| compound | symmetry | system | observed | functional | remark | result |
|---|---|---|---|---|---|---|
| Bi₃Sb₃Se₃Te₅S | - | ultrathin sheet | - | GGA-PBEsol | - | heat of formation -0.22 eV/atom |
| Sn₂SeS₃ | - | neutral point defect S_Se in a sheet, simulation box of 36 atoms | - | GGA-PBEsol | - | conduction band minimum below the vacuum level 5.35 eV |
| monoclinic AlIn₃P₂As₂ | No. 6 | neutral point defect V_Al, simulation box of 32 atoms | - | GGA-PBEsol | - | mean outward displacement of first-shell atoms from the defect site -0.192 Å; largest atomic shift in the host crystal 0.390 Å |
| trigonal NbTiN₂ | No. 164 | - | - | AM05 | - | DOS within ~0.2 eV of E_F 0.681 states/eV per atom; ⟨v_F⟩ 3.058 10⁵ m/s |
| orthorhombic IrNiGeSi (100) | No. 31 | slab thickness = 3.5 Å | - | WC | - | work function Φ 4.71 eV |
| NiGa2S4 | P-3m1 | sheet, 1 layer | - | rev-vdW-DF2 | doubtful: the smearing may have much effect on the result | total magnetic moment per atom 0.26 μ_B/atom |
| zinc-blende InP | F-43m | (110) surface, 12.5 Å film | ionisation energy = 5.69 eV (zincblende, (110) face, 300 K, photoemission) | GGA-PBEsol | - | ionisation energy 5.19 eV |
| orthorhombic K₄MnZnTe₄ | No. 23 | - | - | GGA-PBE | - | volume 37.0 Å³ per atom |
| rhombohedral BaAl₂B₂O₇ | No. 155 | neutral point defect V_Ba, simulation box of 48 atoms | - | GGA-PBEsol | - | mean outward displacement of first-shell atoms from the defect site 0.123 Å; largest atomic shift in the host crystal 0.133 Å |
| hexagonal MoCu₂Rh | No. 187 | - | - | WC | - | DOS within ~0.4 eV of E_F 0.837 states/eV per atom |
| rutile titanium dioxide (100) | - | slab thickness = 6.9 Å | TiO2 (rutile, P42/mnm): electron affinity = 3.9 eV (approximate) | PW91 | - | conduction band minimum below the vacuum level 5.73 eV |
| rhombohedral Al₂S₃ (aluminum sulfide) | No. 167 | - | density = 2.36 g/cm³ (γ) | GGA-PBEsol | - | cell parameter a 6.024 Å; cell length c 16.30 Å; mass density 2.919 g/cm^3; mean nearest-neighbour distance 2.371 Å; minimum atomic pair distance r_min 2.371 Å |
| Rb2Pd3Se4 | Fddd | (010) surface, 5.7 Å film | - | r²SCAN | - | mean nearest-neighbour distance 2.588 Å; slab thickness d between the centres of the outermost atoms 4.949 Å; minimum atomic pair distance r_min 2.359 Å |
| orthorhombic HfPtGe₂ | No. 31 | - | - | r2SCAN+rVV10 | - | computed energy gap 0.00 eV |
| Heusler VMn₂Al | - | - | saturation moment per atom = 0.485 μB (full Heusler, 5 K, magnetisation) | GGA-PBE | doubtful | total magnetic moment per atom 0.50 μ_B/atom |
| D019 Ni₃Sn | - | point defect Pb_Sn, 1 out of 6 | - | GGA-PBEsol | - | cell parameter a 5.251 Å; cell length c 4.204 Å; average distance from the dopant site to its 12 nearest neighbors 2.656 Å; lattice volume change on a per-atom basis 1.000 % |
| GeS (germanium monosulfide) | - | ultrathin sheet | - | DFT-LDA | - | conduction band minimum below the vacuum level 3.50 eV |
| orthorhombic WIrO₄ (100) | No. 65 | slab thickness = 9.8 Å | - | r²SCAN | - | work function Φ 5.63 eV |
| CrSiTe₃ (chromium silicon telluride) | - | neutral point defect Cr_Si in a sheet, pure-element reservoirs, 30-atom supercell | - | SevenNet-0+D3(BJ) (machine-learned potential) | - | defect formation energy 0.82 eV |
| orthorhombic GdScSi₂ (010) | No. 38 | slab thickness = 6.3 Å | - | GGA-PBE | - | total magnetic moment per atom 1.98 μ_B/atom |
| orthorhombic Ge₂Si (100) | No. 31 | 7.8 Å slab, dangling bonds saturated with H | - | HSE | - | computed minimum direct energy gap 1.918 eV |
| YZnAsO | P4/nmm | (100) surface, 5.9 Å film | bulk YZnAsO (P4/nmm): band gap = 1.9 eV (optical) | GGA-PBE | - | computed minimum direct energy gap 0.360 eV |
| bcc molybdenum (110) | - | slab thickness = 4.5 Å | work function = 4.95 eV ((110) face) | r2SCAN+rVV10 | - | work function Φ 4.48 eV |
| rhombohedral NaLiNb₂O₆ | No. 146 | point defect N_O (3-fold site), 8.33% N-doped | - | GGA-PBEsol | - | cell parameter a 5.363 Å; cell length c 13.85 Å; average distance from the dopant site to its 3 nearest neighbors 2.174 Å; lattice volume change on a per-atom basis 1.824 % |